| compound | symmetry | system | functional | cell volume per atom [Å³ per atom] | expt. |
|---|---|---|---|---|---|
| Nb6C2ON3 | #8 | (001) biaxial strain, ε = +2.4% | HSE | 11.9 | - |
| Cd2HgS2Se | #160 | - | HSE | 26.8 | - |
| Sc3TlIn2Te6 | C2/m | - | DFT-LDA | 28.7 | - |
| Ni-Sn compound NiSn2 | #225 | - | r²SCAN | 20.0 | - |
| CuIn3Sb2Te2 | P-4m2 | -3% uniaxial strain along [100] | r²SCAN | 32.4 | - |
| Ti-Nb-V-Zn compound Ti6NbV2Zn3 | #65 | - | optB88-vdW | 15.7 | - |
| HfSnPtSe6 | R3 | +1.2% biaxial strain in the (0001) plane | rVV10 | 25.7 | - |
| Al4In2N3As3 | #156 | - | r2SCAN-L | 18.0 | - |
| Sr2Ni3 | P-3m1 | - | OFR2 | 24.5 | - |
| Sc2IrPd | P4/mmm | - | GGA-PBEsol | 16.8 | - |
| tetradymite-type Hf2PTe2 | - | - | r2SCAN+D3(BJ) | 24.6 | - |
| Nb-V-Mo compound NbVMo4 | #65 | - | BEEF-vdW | 15.8 | - |
| Ga5P4Sb | #160 | - | HISS | 21.5 | - |
| tin iron iodide (SnFe2I6) | #12 | - | rVV10 | 35.4 | - |
| scandium gallium nitride (Sc2GaN3) | #10 | - | PET-OMAD-S (machine-learned potential) | 10.6 | - |
| Ba-La-Ni-Bi compound BaLaNi2Bi2 | #164 | - | SevenNet-0 (machine-learned potential) | 27.6 | - |
| Hf2WSn3 | R-3m | - | r2SCAN+SOC | 20.9 | - |
| RhPSe | #198 | - | HSEsol+SOC | 15.8 | - |
| hafnium antimonide (HfSb2) | #139 | - | optB88-vdW | 24.0 | HfSb2 (Pnnm): volume = 24.00 Å³/atom (diffraction) |
| brannerite-type V2MnO6 | - | - | r²SCAN | 11.2 | volume = 11.39 Å³/atom (diffraction) |
| Sn4PbSeTe4 | #139 | - | rev-vdW-DF2 | 32.9 | - |
| cinnabar-type HgTe | - | (11-20) biaxial strain, ε = -2% | PET-OMAD-S (machine-learned potential) | 29.3 | unstrained HgTe (F-43m): volume = 33.85 Å³/atom (diffraction) |
| zirconium titanium palladium silicide (ZrTiPd2Si2) | #115 | - | GGA-PBEsol | 17.4 | - |
| V-Pt compound V5Pt | #65 | - | DFT-LDA | 12.9 | - |